Compound	Space group	Case	experimental value	Theory	Remark	Result
CrFeO₃	R3c, #161	-1% biaxial strain in the (0001) plane	-	SevenNet-0 (machine-learned potential)	-	strain energy per atom 1.640 meV per atom; average in-plane stress (σ_xx + σ_yy)/2 (tensile > 0) -2.538 GPa
InPbSi	P6₃/mmc, #194	-	-	LAK	doubtful: it includes the strain energy of another functional's geometry	formation energy per atom 0.59 eV per atom
ZnPbPAs	P3m1	-	-	MACE-MPA-0 (machine-learned potential)	-	elastic constant C44 6.45 GPa
Na₅LiS₆	Amm2, #38	-	-	WC	-	electron effective mass 0.37 m0
TaWCN	Cm, #8	-	-	SevenNet-0 (machine-learned potential)	-	mean atomic volume 11.0 Å3/atom
Ge7Sn	Cm	-	-	PBEsol	doubtful	density of electronic states g(E) within roughly 0.2 eV on either side of the Fermi level 0.035 states/eV per atom
ilmenite sodium niobium oxide	-	-	NaNbO3 (Pbcm): band gap 3.4 eV (photoconductivity)	PBE	-	calculated energy band gap 4.08 eV
Ag5FCl4	I4/mmm	+3% biaxial strain in the (100) plane, other dimensions held	-	GFN1-xTB (tight binding)	-	strain energy per atom 13.82 meV per atom; average in-plane stress (σ_xx + σ_yy)/2 (tensile > 0) 3.097 GPa
cubic zinc(II) selenide	-	-	shear modulus 29.1 GPa, Young's modulus 67.2 GPa (cubic), Poisson's ratio 0.28 (sphalerite, CVD material), longitudinal speed of sound 4.58 km/s	PBE+D3(BJ)	-	G_Hill 27.37 GPa; polycrystalline Young's modulus (Hill) 71.76 GPa; relative energy vs. the wurtzite polymorph -5.46 meV per atom; Hill-averaged Poisson ratio 0.311; polycrystalline longitudinal elastic wave velocity v_l 4.343 km/s
Ge₂STe	Cm, #8	-	-	rev-vdW-DF2	-	electron effective mass 0.18 m0
BaSrTi2O6	R3m	-	Ba0.5Sr0.5TiO3 (alloy, Pm-3m): optical gap 3.96 eV (film)	GW (G₀W₀@PBE)	-	calculated energy band gap 3.54 eV
Sr3MgPtO6	R-3c	-	-	HSE06@PBE	-	calculated energy band gap 4.29 eV
AuCo4InS8	F-43m	at 4 GPa	-	PBE	-	unit-cell parameter a 9.709 angstrom; ρ 5.835 g cm⁻³; average nearest-neighbor distance 2.273 angstrom
NiAg₃	Pm-3m, #221	on the lattice of PtAg3	-	PET-OMat-S (machine-learned potential)	-	polycrystalline longitudinal elastic wave velocity v_l 3.346 km/s; speed of sound (shear waves, polycrystal) 1.570 km/s; Debye temperature derived from elastic moduli 204.5 K
alpha-HgI2	P42/nmc	-	volume 39.46 Å³/atom (diffraction)	PET-OMAD-S+D3(BJ) (machine-learned potential)	-	mean atomic volume 36.5 Å3/atom
HfSnO₄	Cmmm, #65	-1.5% uniaxial strain along [010]	-	PET-MAD-S 1.6 (machine-learned potential)	without LO-TO splitting	highest-frequency Γ mode without LO–TO splitting 797 cm-1
Ga₂Ru	P4/mmm, #123	-	Ga2Ru (Fddd): formation enthalpy -123 kJ/mol (give or take 0.017, by direct synthesis calorimetry)	LDA	-	formation energy per atom -0.28 eV per atom
CdMg2ZnO4	Pm	+3.38% shear strain between [010] and [001]	-	MACE-MPA-0 (machine-learned potential)	-	strain energy per atom 1.448 meV per atom; shear stress component 1.040 GPa
K₂Cd₃Te₄	P-43m, #215	at 1 GPa	-	PBEsol	-	mean atomic volume 37.3 Å3/atom
AgSn	Pmmn, #59	-	-	PBEsol	-	density of electronic states g(E) within roughly 0.2 eV on either side of the Fermi level 0.371 states/eV per atom; Fermi velocity averaged over the Fermi surface 9.531 10⁵ m/s
Ge3Sc2Se3Te3	C2/m	at 1.5 GPa	-	HSE06	-	calculated energy band gap 0.76 eV
SrCaTi₂O₆	I-42m, #121	-	-	PET-MAD-S 1.6+D3(BJ) (machine-learned potential)	-	mean atomic volume 11.4 Å3/atom
Sn₂Ge₅Si	Aem2, #39	-	-	SevenNet-l3i5+D3(BJ) (machine-learned potential)	-	mean atomic volume 24.9 Å3/atom
GST-225	Cm, #8	-	Ge2Sb2Te5 (alloy, P-3m1): optical gap 0.57 eV (optical measurement)	PBEsol	doubtful: the gap is so narrow that the bands may be crossed or inverted	calculated min. direct gap 0.083 eV
Ni₄As₃Bi	Pmm2, #25	-1% uniaxial strain along [100]	-	MACE-MPA-0 (machine-learned potential)	-	mean atomic volume 15.8 Å3/atom
tungstic oxide	P4/nmm, #129	-3% biaxial strain in the (110) plane	-	PBE	-	out-of-plane strain normal to (110) 0.471 %
lead fluosilicate	R-3, #148	+0.5% biaxial strain in the (10-10) plane	-	PBEsol	-	strain energy per atom 0.120 meV per atom; average in-plane stress (σ_xx + σ_yy)/2 (tensile > 0) 0.287 GPa
InGa₂Al₃N₆	Cm, #8	+1.5% uniaxial strain along [100]	-	PBEsol	-	mean atomic volume 11.6 Å3/atom
Zn4S3Se	Pm	-	-	GLLB-SC	-	calculated energy band gap 3.20 eV
bcc molybdenum	-	-	bulk modulus 272.5 GPa (298 K, isothermal)	PBE	-	bulk modulus K 261 GPa
Pr₃Co₇B₂	P6₃/mmc, #194	-	-	PBE	-	formation energy per atom -0.18 eV per atom
SnSi4C5	I-4m2	-	-	PBEsol	-	electron effective mass 0.29 m0